- Mg4AlGa3As4O4 in P1: r2SCAN V/N 16.8 Å³ per atom
- hexagonal FeGa2Al6 in P-62m: PBEsol V/N 15.4 Å³ per atom
- Ta2Si in P-3m1, -3% biaxial strain in the (10-10) plane: mBEEF V/N 16.7 Å³ per atom
- tetragonal AuCu2Zn in I-4m2: HSE06 V/N 13.9 Å³ per atom
- GaSc3N4 in R-3m: r2SCAN V/N 10.9 Å³ per atom
- triclinic Cd2Zn4SeS5 in P1, +3% [001] uniaxial strain: PBEsol+D3 V/N 20.9 Å³ per atom
- hexagonal MoN2 in P-6m2, at a pressure of 8 GPa: PET-MAD-S 1.6 (machine-learned potential) V/N 9.1 Å³ per atom
- trigonal NiCuSb2 in P-3m1: r2SCAN V/N 18.3 Å³ per atom; vs expt.: volume 18.26 Å³/atom (diffraction)
- CrPt5 in P-62m: HSE06 (remark: not the ground state) V/N 15.1 Å³ per atom
- tetragonal NiAl4Pb in P4/mmm: HSE06 V/N 19.2 Å³ per atom
- tetragonal Cu2InGaTe4 in I-42m, ε_biax = +1% in the (001) plane: N12 V/N 28.7 Å³ per atom
- SrPtCu in P-6m2: PBEsol V/N 21.8 Å³ per atom
- trigonal Cd5SnS4Te2 in P3m1: PBEsol V/N 29.0 Å³ per atom
- Co2NiAl2 in R3m: PBEsol V/N 11.4 Å³ per atom
- hexagonal Mo4Ni3 in P6/mmm: vdW-DF3-opt1 V/N 13.2 Å³ per atom
- trigonal CaLa in P-3m1: r²SCAN+SOC V/N 40.8 Å³ per atom
- MoP in P-6m2: PBEsol V/N 14.2 Å³ per atom; vs expt.: volume 14.35 Å³/atom (diffraction)
- tetragonal K2MgH4 in I4/mmm: PET-OMat-S+D3(BJ) (machine-learned potential) V/N 15.0 Å³ per atom; vs expt.: volume 15.82 Å³/atom (diffraction)
- trigonal CdHgZn4S6 in P3m1: LDA V/N 20.5 Å³ per atom
- tetragonal Na2BaSrAs2 in P-4m2: PET-OMAD-S (machine-learned potential) V/N 32.2 Å³ per atom
- orthorhombic SrAgPO4 in Cmcm: MACE-MPA-0 (machine-learned potential) V/N 14.7 Å³ per atom
- cubic Nb6RhPt in Pm-3: vdW-DF-cx V/N 16.9 Å³ per atom
- trigonal La4Lu2O9 in P-3m1: HSE06 V/N 15.2 Å³ per atom
- CdCN2 in C2/m: r2SCAN V/N 13.3 Å³ per atom; vs expt.: CdCN2 (R-3m): volume 13.10 Å³/atom (diffraction)